Simulation summary

crystal & space group & functional & volume [Å³ per atom] & experiment \\
\hline
TiCr2La2BaO9 & Cmmm, No. 65 & r2SCAN+U & 12.0 & - \\
InY2Te4 & Fd-3m, No. 227 & r2SCAN+rVV10 & 36.1 & - \\
Zn3CuHf2 & Fmmm, No. 69 & DFT (r2SCAN) & 16.1 & - \\
C12H8N4O & Fdd2, No. 43 & r2SCAN+rVV10 & 10.4 & - \\
LiLa4RhO8 & Cmmm & DFT (r2SCAN) & 14.7 & - \\
C8H4B2S6 & P21/c & r2SCAN+rVV10 & 14.7 & volume 15.02 Å³/atom (173 K, diffraction) \\
UCs2OI5 & I4mm, No. 107 & r2SCAN+U & 46.6 & - \\
IrNi & Pmma, No. 51 & DFT (r2SCAN) & 12.4 & - \\
Ga2IrMgBa & P4/mmm, No. 123 & DFT (r2SCAN) & 23.7 & - \\
FeCo & C2/m & DFT (r2SCAN) & 11.4 & FeCo (Pm-3m): volume 11.66 Å³/atom (diffraction) \\
Nb3Y2Si4 & P21/c, No. 14 & DFT (r2SCAN) & 18.0 & - \\
CoAuS2 & P63/mmc & DFT (r2SCAN) & 16.9 & - \\
Mg4In4Ga & I4/mmm & DFT (r2SCAN) & 22.4 & - \\
La2PdPt3In2 & P3m1 & DFT (r2SCAN) & 22.1 & - \\
InMn8Nb3 & Cm, No. 8 & DFT (r2SCAN) & 15.0 & - \\
GdRbP2Se6 & P21, No. 4 & r2SCAN+rVV10 & 27.4 & - \\